DFT results

crystal  symmetry  theory  remark  formation enthalpy [eV/atom]  observed
Ca₂CoNi₂  C2/m  r2SCAN meta-GGA  not the ground state  0.0  -
Pb₂CdSnS₄  Pmm2  SCAN  doubtful: it includes the strain energy of another functional's geometry  -0.5  -
VWMo₂Si₈  P4/mmm  r2SCAN meta-GGA  -  -0.4  -
ordered Ga₀.₂₅Al₀.₇₅As₀.₅Sb₀.₅  P3m1  PET-OMat-S (machine-learned potential)  -  -0.2  -
Sc₂GeSe  R-3m  RPA@r2SCAN  doubtful: it includes the strain energy of another functional's geometry  -1.3  -
SrVZnF₆  P312  DFT (PBEsol)  -  -2.9  -
B2NP  Pmn21  DFT-LDA  doubtful: it includes the strain energy of another functional's geometry  -0.5  -
Heusler TiNi₂Sn  -  RPA@r2SCAN  -  -0.5  formation enthalpy = -187 kJ/mol (298 K, direct reaction calorimetry)
W₃VC₂N₂  R-3m  DFT-LDA  doubtful: it includes the strain energy of another functional's geometry  -0.4  -
Mg₂Cu  P6₃/mmc  HSE06 hybrid DFT  doubtful: it includes the strain energy of another functional's geometry  0.0  Mg2Cu (Fddd): formation enthalpy = -28.65 kJ/mol, or -0.09898 eV/atom (calorimetry)
MgLuPdAg  F-43m  r2SCAN meta-GGA  -  -0.5  -
BaMg₂CdGa  I4mm  OFR2  -  -0.3  -
BaHN  I4mm  RPA@r2SCAN  doubtful: it includes the strain energy of another functional's geometry  -0.7  BaHN (Fm-3m): formation enthalpy = -0.777 eV/atom (298 K)
Cs2NaAlBr3F3  Fmm2  HSE06 hybrid DFT  doubtful: it includes the strain energy of another functional's geometry  -2.5  -
Sc₂Au₃In₂  R-3m  r2SCAN meta-GGA  -  -0.6  -
Mg₂PtPd  P4/mmm  TM  -  -0.7  -